DFT results

rhombohedral CrCl3 [R-3] by rVV10 → atomic volume 22 Å3/atom [lab value: CrCl3 (P3212): volume 22.60 Å³/atom (diffraction)]
D022 TaGa3 by PBE → density of electronic states g(E) within roughly 0.2 eV on either side of the Fermi level 0.223 states/eV per atom, ⟨v_F⟩ 4.433 10⁵ m/s
Sn3S4Se2, 2D form by HSE06@PBE → computed maximum gap around the Fermi energy 1.863 eV, computed energy of the lowest unoccupied state relative to the highest occupied state 1.863 eV
Hf3Sb [P63/mmc], (0001) slab, 5.1 Å film by PBE+rVV10L → vacuum work function 4.1 eV
GaAlAsSb [R3m] by LDA → elastic stiffness constant C13 32.71 GPa, elastic stiffness constant C33 127.5 GPa, elastic stiffness constant C44 31.37 GPa
Al4P2AsSb [R3m], (11-20) surface, 4.0 Å film by PBEsol → electron affinity χ 3.8 eV
dinickel trioxide (Ni2O3) [R-3c], (0001) slab, 4.4 Å film by r2SCAN (remark: doubtful: it includes the strain energy of another functional's geometry) → surface energy σ 1.0 J/m^2
α-germanium monoselenide, 2D form, 4 layers by rev-vdW-DF2 → VBM depth below vacuum 4.7 eV [lab value: GeSe (orthorhombic (GeS-type, Pnma)): ionisation energy 5.47 eV (photoemission)]
TaNbBi2 [Imm2], (010) slab, 5.8 Å film by PBE → vacuum work function 4.0 eV
C40 tantalum digermanide, (0001) slab, 13.6 Å film by CHGNet 0.3.0 (machine-learned potential) → surface energy σ 0.7 J/m^2
zinc diiodide (ZnI2), Se on the I site in a sheet, 1 in 24 by r2SCAN → cell parameter a 4.148 Å, vertical height h between the lowest and highest atoms 3.507 Å, ⟨d⟩ from the doped site to its 2 NNs 2.409 Å, relative change in area per atom -1.316 %
MgCdSe2 [P63mc], Br on the Se site (next to 1 Cd and 3 Mg), 25% Br by HSE06 (remark: doubtful) → total spin moment m_s of the cell 0.125 μ_B, largest on-site spin moment 0.011 μ_B
Si2GeN4 [P21/m], C on the N site (site 2 of 4), 1 in 16 by PBE0@PBE → computed maximum gap around the Fermi energy 2.649 eV, computed energy of the lowest unoccupied state relative to the highest occupied state 2.642 eV, largest on-site spin moment 0.224 μ_B
GeSi3O8 [Cmmm], neutral O vacancy (site 2 of 3), 24-atom cell by PBE → avg. 1NN radial relaxation around the defect (+ outward, − inward) -0.059 Å, largest displacement of a host atom 0.449 Å
Pb2AlNbO6 [P4/mmm] by SevenNet-l3i5 (machine-learned potential) → atomic volume 13 Å3/atom
PbPTe3, 2D form by HSE06@PBE → electron affinity χ 3.8 eV
hexagonal rhodium monoboride, P on the B site, 1 in 16 by PBE (remark: doubtful: it includes the strain energy of another functional's geometry) → energy of substitution 1.2 eV
LaRu2P2 [I4/mmm], Ag on the Ru site, 10% Ag by PBEsol → density of electronic states g(E) within roughly 0.4 eV on either side of the Fermi level 0.531 states/eV per atom
W2GeSi3 [Amm2], (010) slab, 9.1 Å film by PET-MAD-S 1.6 (machine-learned potential) → surface energy σ 2.0 J/m^2
selenium (Se) [P3121], neutral O at an interstitial site, 27-atom cell, from the pure elements by LDA (remark: doubtful: it includes the strain energy of another functional's geometry) → ΔE_f 0.0 eV
Cd2SeTe [P-4m2], neutral Se self-interstitial, under +2% of biaxial strain in the (001) plane, 32-atom cell, from the pure elements by PET-OMat-S (machine-learned potential) → ΔE_f 1.0 eV
MgZnO2 [R-3m], (11-20) slab, 9.0 Å film by HSE06@PBE → electron affinity χ 3.4 eV
InAlAsSb [R3m], neutral In vacancy defect, 28-atom cell by r²SCANh → computed maximum gap around the Fermi energy 0.342 eV, computed energy of the lowest unoccupied state relative to the highest occupied state 0.202 eV, total spin moment m_s of the cell 3 μ_B, largest on-site spin moment 0.308 μ_B
Ni3Pt5GeSi3 [Pm] by PBE → density of electronic states g(E) within roughly 0.4 eV on either side of the Fermi level 0.294 states/eV per atom
potassium pentafluoroaluminate (K2AlF5) [P4/mmm], neutral K vacancy defect, 32-atom cell, from the pure elements by SevenNet-0+D3(BJ) (machine-learned potential) → ΔE_f 5.2 eV
Co3Ag [I4/mmm] by EAM (force field) → Voigt–Reuss–Hill shear modulus 46.63 GPa, E_VRH 127.5 GPa, elastic stiffness constant C11 188.4 GPa, elastic stiffness constant C12 150.2 GPa, elastic stiffness constant C13 141.2 GPa, elastic stiffness constant C33 196.7 GPa
PtNiAl4 [I422], Ag on the Ni site, 12.5% Ag by PBE → cell parameter a 6.038 Å, c-axis length 5.099 Å, ⟨d⟩ from the doped site to its 10 NNs 2.735 Å, ΔV_atom/V_atom 1.419 %
Sb4Se3Te3 [P-1], 2D form, 1 layer by PBE+D3(BJ) → mean NN distance 2.871 Å, vertical height h between the lowest and highest atoms 7.602 Å, cell parameter a 4.120 Å, lattice parameter b 7.092 Å
Ga3As2Sb [I-4m2], (100) slab, 10.3 Å film by PBE+D3(BJ) → computed band gap 0.5 eV
Pb3S2Se [C2/m], (100) slab, 12.9 Å film by PW91 → electron affinity χ 3.6 eV
anatase-type stannic oxide, (100) slab, 4.0 Å film by rigid-ion Morse (force field) → surface energy σ 1.7 J/m^2
Mn3Pt [P63/mmc], (10-10) surface, 8.9 Å film by LDA (remark: doubtful) → mean NN distance 2.328 Å, film thickness (nucleus to nucleus) 7.213 Å, minimum interatomic distance 2.234 Å